Calculations on InCuO2 in R-3m (on the lattice of LaCuO2) with PBE yield a mean distance to the closest neighbouring atom of 2.007 Å and an average of the 6 shortest interatomic distances from the In site of 2.436 Å. Calculations on GeO$_{6}$SnZn$_{2}$ in R3 with mBJ yield a calculated bandgap energy of 2.76 eV. Calculations on Bi$_{2}$O$_{6}$W in Cmce with GLLB-SC (remark: doubtful) yield a hole effective mass m$_{h}$* harmonically averaged over directions of 2.570 m_e. With PBE+D3(BJ), we obtain for 1T-HfSe$_{2}$ (-0.8% biaxial strain in the (0001) plane) a strain energy of 1.467 meV per atom and an average in-plane stress (tensile positive) of -1.175 GPa. Calculations on BrCs$_{2}$I$_{5}$Sn in I4mm (+1.2% biaxial strain in the (001) plane) with PET-MAD-S 1.6 (machine-learned potential) yield an average volume per atom of 44.1 Å³/atom. Calculations on Be$_{3}$O$_{4}$Zn in Amm2 with PBEsol yield a hole effective mass m$_{h}$* harmonically averaged over directions of 1.328 m_e. With PBE, we obtain for Al$_{2}$In$_{3}$N$_{6}$Sc in P31m (-1.6% uniaxial strain along [11-20]) (remark: doubtful) an average high-frequency dielectric constant of 6.468 and a long-wavelength index of refraction (isotropic average) of 2.543. With LAK, we obtain for GeNbO$_{3}$ in Amm2 a D(E) averaged from about 0.2 eV below to about 0.2 eV above E$_{F}$ of 0.371 states/eV per atom. Calculations on wurtzite SeZn (at 2 GPa) with r²SCAN yield a crystallographic density D$_{x}$ of 5.413 g/cc, a mean distance to the closest neighbouring atom of 2.431 Å and an average of the 4 shortest interatomic distances from the Zn site of 2.432 Å. As measured, SeZn (wurtzite, P63mc) at ambient pressure has a density of 5.266 g/cm³. Calculations on Pb4SSe3 in I4/mmm (+1.5% uniaxial strain along [001]) with PBEsol yield a mean strain normal to the load axis of -0.130 %. Calculations on PbSSeSn in Pm (-1.5% uniaxial strain along [010]) with GW (G0W0@PBEsol) yield a calculated direct gap E$_{g}$,dir of 1.018 eV. With PBE, we obtain for N$_{6}$NiSc$_{5}$ in P-3m1 a magnetic moment of 0.08 μB per atom. Calculations on rhombohedral BiFeO$_{3}$ (at 2 GPa) with r²SCAN yield a largest local magnetic moment (spin contribution) of 3.948 μB. When BiFeO3 (R3c) is measured, the ordered moment is 3.9 μB (for Fe, give or take 0.2, including the spin that spreads onto neighbouring oxygen, at 5 K, by inelastic neutron scattering, on a single crystal). Calculations on In$_{3}$PSb$_{2}$ in I-4m2 (+1.5% biaxial strain in the (001) plane, other dimensions held) with rSCAN yield a calculated bandgap energy of 0.00 eV. Calculations on MoS$_{8}$W$_{3}$ in P-6m2 (+2.4% biaxial strain in the (0001) plane) with PBE+D3(BJ) yield an electron effective mass m* of 0.61 m_e. Calculations on C$_{4}$Ge$_{3}$Si$_{5}$ in P3m1 with LDA yield a calculated bandgap energy of 0.00 eV. Calculations on GaIn$_{3}$Se$_{2}$Te$_{2}$ in P3m1 (+1% uniaxial strain along [1-100]) with SevenNet-0+D3(BJ) (machine-learned potential) yield an average volume per atom of 31.3 Å³/atom. Calculations on As$_{5}$CsMn$_{3}$O$_{19}$ in Cm with PBE+U yield a largest local magnetic moment (spin contribution) of 3.210 μB. With MACE-MPA-0 (machine-learned potential), we obtain for GdLiAl3 in I4mm a heat of formation of -0.27 eV/atom. With LDA, we obtain for MoSe$_{4}$W in P-6m2 a lowest optical phonon frequency at Γ (imaginary shown as negative) of 27.11 cm⁻¹. Calculations on Ag$_{2}$BaS$_{2}$ in P-3m1 with PBE yield an average volume per atom of 24.6 Å³/atom. Experiment gives it a volume of 23.97 Å³/atom (diffraction). With GW (G0W0@LDA), we obtain for HfS$_{4}$Sn in P3m1 (+1% biaxial strain in the (0001) plane) a calculated direct gap E$_{g}$,dir of 2.630 eV. Calculations on LiHTaNbO6 in R3 with PW91 yield a heat of formation of -2.33 eV/atom. Calculations on Nb$_{3}$O$_{8}$Ti in C2/m with MACE-MPA-0 (machine-learned potential) (remark: without LO-TO splitting) yield a highest optical phonon frequency at Γ of 546 cm⁻¹.